Calculated properties

crystal & space group & system & lab value & functional & remark & result \\
\hline
NbW$_4$TiC$_6$ & P-6m2 & - & - & PET-OMat-S (machine-learned potential) & - & bulk modulus 325 GPa \\
SrAlF$_6$ & Fm-3m & +3.6% biaxial strain in the (001) plane, other dimensions held & - & r2SCAN+D3(BJ) & - & density of states within about 0.2 eV of the Fermi level 1.774 states/eV per atom \\
HfMoS4 & Pm & - & - & rVV10 & - & calculated band gap 0.00 eV \\
Y$_3$C & Immm & - & - & PBEsol+SOC & - & density of states within about 0.2 eV of the Fermi level 1.314 states/eV per atom \\
Ba$_4$Ca$_4$GaSn$_3$ & P1 & - & - & DFT-PBEsol & - & formation energy -0.44 eV/atom \\
K$_2$AlTlTe$_4$ & I-42m & - & - & DFT-PBEsol & - & mean electron effective mass 0.27 m_e \\
Pd$_2$CoAu & P4/mmm & - & - & DFT-PBEsol & - & bulk modulus 199 GPa \\
RbO$_2$Cl & Cmcm & +1.8% shear strain between [001] and [100] & - & DFT-HSE06 & - & calculated smallest direct gap 4.795 eV \\
ZnSnBi$_2$ & I-42d & +1.5% uniaxial strain along [001], other dimensions held & - & PET-OMat-S (machine-learned potential) & - & energy relative to the unstrained cell 1.344 meV/atom; uniaxial stress, positive in tension 0.756 GPa \\
skippenite (Bi$_2$Se$_2$Te) & - & +1.5% biaxial strain in the (0001) plane, other dimensions held & unstrained Bi2Se2Te (rhombohedral tetradymite-type, R-3m): highest zone-centre phonon 159 cm⁻¹ (300 K, polarised micro-Raman) & PET-OMat-S+D3(BJ) (machine-learned potential) & without LO-TO splitting & highest zone-center phonon frequency 156 cm-1 \\
Zn$_3$MoO$_6$ & R3 & - & - & DFT-r2SCAN & without LO-TO splitting & highest zone-center phonon frequency 802 cm-1 \\
ordered Sr$_2$Ge$_{0.5}$Sn$_{0.5}$ & R-3m & - & - & DFT-r2SCAN & - & volume 40.0 Å³/atom \\